Simulation summary

We ran r2SCANh on Sr$_{2}$Ti$_{6}$O$_{11}$N$_{2}$ (C2/m) and found that its optical dielectric constant is 5.22, its frequency of the lowest-lying optic mode at the zone centre is 66 cm⁻¹ and its frequency of the highest optical mode at the Γ point (LO–TO splitting included) is 924 cm⁻¹.

When a (10$\bar{1}$0)-oriented surface of MoCo$_{3}$ (P$\bar{6}$m2) is calculated with DFT-r2SCAN, the E$_{surf}$ is 2.00 J/m².

We ran DD-r2SCANH with spin-orbit coupling on HfO2 (Pca21) and found that its theoretical band gap is 6.83 eV. Measurements on HfO2 (phase not stated) find a band gap of 5.68 eV (approximate value).

We ran DFT-r2SCAN on W$_{2}$GaC (P6$_{3}$/mmc) and found that its charge-current spin polarization P$_{j}$ (majority spin positive) is 0.00 %, its minimum directional plasma frequency is 4.34 eV, its intraband plasma frequency maximised over crystal directions is 6.61 eV, its bulk resistivity times mean free path, ρ$_{0λ}$ is 8.9 10⁻¹⁶ Ω m², its product of bulk resistivity and mean free path along the most favourable axis is 7.3 10⁻¹⁶ Ω m² and its ρλ along the worst axis is 15.1 10⁻¹⁶ Ω m².

When scheelite ZrGeO$_{4}$ is calculated with DFT-HSE06, the theoretical E$_{g}$^dir is 5.90 eV.

When LiMgFeO$_{3}$ (Imm2) is calculated with r2SCAN+U, the bulk modulus is 155 GPa.

We ran DFT-r2SCAN on Ga$_{3}$O$_{3}$N (R$\bar{3}$m) and found that its bulk modulus is 213 GPa.

We ran PBE0 on perovskite CaPbO$_{3}$ and found that its cell volume per atom is 13.5 Å³/atom.

When Ta$_{3}$C$_{2}$O (C2/m) (start: r²SCAN) is calculated with G₀W₀@r2SCAN, the τ$_{e}$ at 2 eV (G₀W₀) is 8.5 fs, the G₀W₀ IMFP for 2 eV electrons is 3.2 nm, the τ$_{h}$ at 2 eV (G₀W₀) is 6.9 fs, the G0W0 hole inelastic mean free path at 2 eV is 3.6 nm and the G₀W₀ IMFP for 5 eV electrons is 0.6 nm.

We ran DFT-r2SCAN on a (0001)-oriented surface of Pb$_{4}$Hf$_{3}$TeO$_{13}$ (R3m) (remark: may be polar) and found that its E$_{surf}$ is 0.98 J/m².

When LiSn4Se8 (F-43m) is calculated with r2SCAN+rVV10, the enthalpy of formation is -0.55 eV per atom.

We ran DFT-r2SCAN on Tl$_{3}$Ca$_{4}$O$_{9}$ (C2/m) and found that its shear modulus is 40 GPa and its elastic modulus (E) is 108 GPa.

We ran r2SCAN+rVV10, for one domain at 0 K on ordered Mg$_{0.6}$Hg$_{0.4}$Se (I$\bar{4}$m2) and found that its absolute c-axis piezoelectric strain coefficient d$_{33}$ is 0.0 pC/N.

We ran r2SCAN+rVV10 on rock salt PbSe (Fm$\bar{3}$m) and found that its bulk modulus is 54 GPa. In experiments on it, the bulk modulus is 47.9 GPa (rock salt, 298 K, high-pressure neutron powder diffraction).

We ran DFT-PBEsol on CuGe$_{2}$As$_{3}$ (Cc) and found that its magnetic moment per atom is 0.00 Bohr magnetons per atom.

When CaGe4O9 (C2) is calculated with DFT-HSE06, the enthalpy of formation is -1.94 eV per atom.

When a (102)-oriented surface of InSbSe (Pm) is calculated with r2SCAN+rVV10 (remark: may be polar), the E$_{surf}$ is 0.33 J/m².

We ran DFT-HSE06 on Lu$_{2}$MgS$_{4}$ (Pnma) and found that its theoretical band gap is 3.54 eV.

When the (010) fergusonite terbium tantalate surface is calculated with DFT-r2SCAN (remark: 4f levels left out), the ionisation energy is 7.82 eV.

We ran DFT-HSE06 on Cu$_{2}$ZnSiTe$_{2}$Se$_{2}$ (C2) (remark: with a line 100% as strong at 398 cm⁻¹) and found that its position of the strongest IR peak (HSE06) is 364 cm⁻¹.

We ran DFT-HSE06 on orthorhombic LuAlO$_{3}$ and found that its magnetic moment per atom is 0.00 Bohr magnetons per atom.

When Cu$_{2}$MgIn$_{2}$S$_{5}$ (C2) is calculated with DFT-HSE06, the cell volume per atom is 21.8 Å³/atom.

We ran r2SCAN, with independent particles on Mn$_{5}$B$_{6}$ (Cmmm) and found that its k (film, λ = 193 nm) is 1.85, its film refractive index at 193 nm is 1.98 and its film thickness required to reach an optical density of 3 at 193 nm is 57 nm.

When Fe$_{2}$Al$_{3}$ (I4/mmm) is calculated with Meep, on r2SCAN, the wire-grid extinction ratio (ER) at λ = 365 nm is 33.0 dB and the transmission of the wire grid at 365 nm is 64 %.

We ran DFT-HSE06 on ZnMnIn$_{4}$S$_{8}$ (Cm) and found that its theoretical E$_{g}$^dir is 1.75 eV and its theoretical band gap with SOC is 1.65 eV.

We ran DFT-r2SCAN on RhPrCa2 (Pnma) and found that its ratio of the second-largest to the largest principal plasma energy is 0.98, its planar-surface α$_{s}$ is 44 %, its T$_{vis}$ (daylight, 10 nm thick film) is 30 %, its plasmonic figure of merit −ε′/ε″ at 633 nm is 0.19, its reflectance at 633 nm is 55 % and its difference in reflectivity between polarization directions at a wavelength of 633 nm is 8 points.

We ran HSE06, on the structure from r2SCAN, of the electrons alone, at long wavelengths on LiScO$_{2}$ (I4$_{1}$/amd) and found that its birefringence at the HSE06 level is 0.005 and its HSE06 refractive index is 1.924.

We ran DFT-HSE06 on CuCd2GaS4 (I-4) and found that its cell volume per atom is 22.0 Å³/atom.

When Y3SbSe2 (Immm) is calculated with Eliashberg theory (on r2SCAN's linear response, with PBEsol's spin-orbit correction), the electron–phonon coupling constant times mean square phonon energy (r2SCAN, including any spin–orbit correction) is 100 meV² and the logarithmic average phonon frequency ω$_{log}$ in r2SCAN, including any spin-orbit correction is 12.8 meV.

We ran r2SCAN+rVV10 on ordered In$_{0.5}$Al$_{0.5}$O (R$\bar{3}$m) and found that its cell volume per atom is 11.6 Å³/atom.

We ran DFT-r2SCAN on Nb$_{4}$CrSi$_{3}$ (I4/mcm) and found that its bulk modulus is 187 GPa.

We ran ensemble Monte Carlo (on r2SCAN's valleys corrected by HSE06) on rutile GeO$_{2}$ (P4$_{2}$/mnm) (bands: hse06, direction: fastest, kelvin: 300, field: 100, length: 50) and found that its maximum electron drift velocity is 2.80 10⁷ cm/s, its field strength at which the electron drift velocity rises to 90% of its maximum is 360 kV/cm, its field E$_{peak}$ of maximum electron drift velocity is 520 kV/cm, its percentage fall in electron velocity from its maximum on doubling the field is 30 %, its drift velocity of electrons in an electric field of 100 kV/cm is 1.59 10⁷ cm/s and its ensemble-averaged electron energy at a field strength of 100 kV/cm is 0.063 eV.